Simulation summary

| crystal | space group | case | functional | remark | calculated band gap E<sub>g</sub> [eV] | measured |
|---|---|---|---|---|---|---|
| InGaS3 | R32 | (10-10) surface, 5.5 Å film | HSE06@PBE | - | 3.0 | bulk InGaS3 (P61): band gap = 2.73 eV (imaging spectroscopic ellipsometry) |
| In<sub>2</sub>GaAsP<sub>2</sub> | Cc | - | WC | - | 0.4 | - |
| SbAsO<sub>4</sub> | P2<sub>1</sub>/m | - | r²SCAN+rVV10 | - | 3.8 | - |
| (11-20) ordered Hg<sub>0.5</sub>Zn<sub>0.5</sub>S surface | R3m | slab thickness = 4.0 Å | PBEsol | - | 1.9 | - |
| (110) LaOBiTe<sub>2</sub> surface | P4/nmm | slab thickness = 6.4 Å | PBEsol | - | 0.0 | - |
| (100) LaCuSb<sub>2</sub> surface | P4/nmm | slab thickness = 6.5 Å | PBE+D3 | - | 0.0 | bulk LaCuSb2 (P4/nmm): band gap = 0 eV (a metal, no gap) |
| Sr | - | slab cut parallel to the (10-10) plane, around 11 angstroms thick, outermost strontium swapped out for barium | HSE06 | - | 0.0 | - |
| (010) Hf<sub>3</sub>CN<sub>2</sub> surface | Immm | slab thickness = 6.9 Å | PBEsol | - | 0.0 | - |
| (110) NiPdSi surface | F-43m | slab thickness = 5.9 Å | PBEsol | - | 0.0 | - |
| α-MoCl<sub>3</sub> | - | two-dimensional structure, layer number N = 1 | HSE06@PBE | - | 1.7 | - |
| InGa<sub>5</sub>P<sub>3</sub>Sb<sub>3</sub> | Cm | - | HSE06 | - | 0.8 | - |
| SnGe<sub>2</sub>Si<sub>9</sub> | Cm | - | GFN1-xTB (tight binding) | - | 0.3 | - |
| InN | - | (110) film, about 11 Å thick, with Ga for the outermost In | MS2 | - | 0.5 | - |
| Bi<sub>2</sub>Sb<sub>4</sub>Se<sub>6</sub>Te<sub>3</sub> | C2/m | two-dimensional structure, layer number N = 1 | r²SCAN+D3(BJ) | - | 1.0 | - |
| ordered MgScAl<sub>0.5</sub>Ga<sub>0.5</sub>O<sub>4</sub> | Pm | - | PBEsol | - | 3.6 | - |
| (11-20) ordered AlP<sub>0.5</sub>As<sub>0.5</sub> surface | R3m | slab thickness = 3.9 Å | WC | - | 2.1 | - |
| HfZr2In3C6 | Pm | - | PBEsol | - | 0.0 | - |
| (311) cubic Mg<sub>2</sub>Ge surface | - | slab thickness = 5.8 Å | HSEsol | - | 0.0 | bulk Mg2Ge (antifluorite, Fm-3m): band gap = 0.54 eV (298 K) |
| SiGe<sub>2</sub>N<sub>4</sub> | P2<sub>1</sub>/m | - | PBEsol | - | 2.9 | - |
| (100) ordered Si<sub>0.5</sub>Ge<sub>0.5</sub> surface | Pmna | H-passivated thin film, t = 6.0 Å | HSE06@PBE | - | 2.1 | Si0.5Ge0.5 (alloy, amorphous): optical gap = 1.43 eV (film, hydrogenated a-Si,Ge:H, about 50 at.% Ge, magnetron sputtered, Tauc plot) |
| (11-20) PdAg<sub>3</sub> surface | P-6m2 | slab thickness = 7.1 Å | PBE | - | 0.0 | - |
| (110) zinc-blende SnC surface | F-43m | H-passivated thin film, t = 3.6 Å | PBE+D3 | - | 3.0 | - |
| SnPbF<sub>4</sub> | P4/mmm | - | PBEsol | - | 3.2 | SnPbF4 (fluorite, Fm-3m): band gap = 3.5 eV (quenched to room temperature) |
| KO3Br | R3m | (11-20) surface, 17.8 Å film | HSE06 | - | 5.4 | - |
| PtNiCu2Al4 | Pmm2 | - | r²SCAN+rVV10 | - | 0.0 | - |
| CuPt-ordered Ga<sub>0.5</sub>Al<sub>0.5</sub>As | R3m | - | MS2 | - | 1.3 | - |
| Ga2PAs | P3m1 | - | GLLB-SC | - | 1.6 | GaP0.5As0.5 (alloy, F-43m): band gap = 2.05 eV |
| (11-20) AgAl<sub>3</sub> surface | P-6m2 | slab thickness = 4.3 Å | r2SCAN | - | 0.0 | - |
| AgCdIn | Fmmm | - | LDA | - | 0.0 | - |
| brookite TiO2 | Pbca | (010) surface, 4.6 Å film | HSE06 | - | 5.1 | bulk TiO2 (brookite, Pbca): band gap = 3.0 eV |
| (101) CuAl2-type Fe<sub>2</sub>B surface | - | slab thickness = 8.0 Å | BLYP | - | 0.0 | bulk Fe2B (I4/mcm): band gap = 0 eV (a metal, no gap) |
| bulk Janus 3R-MoSSe | - | two-dimensional structure, 4 layers thick | LDA | doubtful: so small a gap may close between the k-points | 0.0 | MoSSe (P3m1): optical gap = 1.78 eV (film, 1 layer, 0 K, photoluminescence of the neutral exciton) |